DFT results

NaBO2 (Cmc2_1, orthorhombic) by HSE => computed band gap 6.15 eV
LuFe3Co2 (P6/mmm, hexagonal) by r²SCAN => density 9.04 g/cm³, energy above competing phases 80 meV/atom, cohesive energy 4.74 eV/atom, states at Fermi level 0.53 per eV per atom
Rb2PtAs2 (Cmcm, orthorhombic) by r2SCAN+rVV10 => density 5.73 g/cm³, energy above competing phases -10 meV/atom, cohesive energy 3.38 eV/atom
LiRhHg (I4mm, tetragonal) by r²SCAN => volume 15.4 Å³ per atom
Ta7Fe6 (R-3m) by GGA-PBE => net magnetic moment 0.00 μB per atom
Li2BeH4 (I4_1/a, tetragonal) by r²SCAN => volume 10.0 Å³ per atom [experiment: Li2BeH4 (P21/c): volume = 8.76 Å³/atom (293 K, diffraction)]
SbSBrCl6 (Fmm2, orthorhombic) by r2SCAN+D4 => volume 29.9 Å³ per atom
GeBr (P-3m1, trigonal), start: r²SCAN by G₀W₀@r2SCAN => least direct gap by G0W0 from r2SCAN 1.07 eV, excess of the least direct gap over the band gap by G0W0 from r2SCAN 0.00 eV
ordered RbMg0.5Hg0.5F3 (P4/mmm, tetragonal) by HSE => computed band gap 4.09 eV
Eu2SiN3H (Immm, orthorhombic) by r²SCAN => net magnetic moment 1.71 μB per atom
Ti3NbSb4 (P-3m1) by r²SCAN => volume 22.1 Å³ per atom
Bi2CuO2Br3 (P-4) by HSE => computed least direct gap 2.03 eV, computed band gap with spin-orbit coupling 1.23 eV
MoPt5Si (P4/mmm, tetragonal) by r²SCAN => largest atomic moment 1.17 μB, magnetisation 0.18 T, size of the spin polarisation at Fermi level 46 %, lead of parallel spins over the best other order 9 meV per magnetic atom
LiMgInO3 (Imm2, orthorhombic) by HSE => computed band gap 4.25 eV
Ti2RuCu (Fm-3m) by r²SCAN => formation energy -0.40 eV per atom
CsPO2S (P-1, triclinic) by r2SCAN0 => net magnetic moment 0.00 μB per atom
KScS2 (R-3m, rhombohedral) by r²SCAN => volume 23.0 Å³ per atom [experiment: volume = 22.76 Å³/atom (292 K, diffraction)]
NaMgSb (P4/nmm, tetragonal) by HSEsol => formation energy -0.61 eV per atom
NbV2O6 (P4_2/mnm, tetragonal) by r²SCAN => states at Fermi level 0.302 per eV per atom
Cs2PbSnTe4 (I-42m, tetragonal) by r2SCAN+rVV10 => density 5.60 g/cm³, cohesive energy 3.04 eV/atom
LiMnO4 (Cmcm, orthorhombic) by r2SCAN+U => density 2.93 g/cm³
Cu2MgSiSe4 (Pmn21) by r2SCAN+rVV10 => computed band gap 1.36 eV
TmPd2Pb (Fm-3m, cubic) by GGA-PBE => bulk modulus 96 GPa
TlBiS2 (R-3m, rhombohedral) by r2SCAN+rVV10 => density 7.41 g/cm³, energy above competing phases -23 meV/atom, cohesive energy 3.26 eV/atom